Within EAM (force field), W5Pt (Cmmm) (remark: doubtful: it relaxed to a cell whose proportions differ from the given one's by over 8%) is found to have a lowest optical phonon at the zone centre (negative if imaginary) of 87.76 cm⁻¹.
SiO2 (Cc) was studied in r²SCAN+D3(BJ) (remark: doubtful: it includes the strain energy of another functional's geometry), where its energy of formation equals -3.02 eV per atom. In experiments on it, the formation enthalpy is -907.4 kJ/mol (298.15 K, assessed thermochemical data).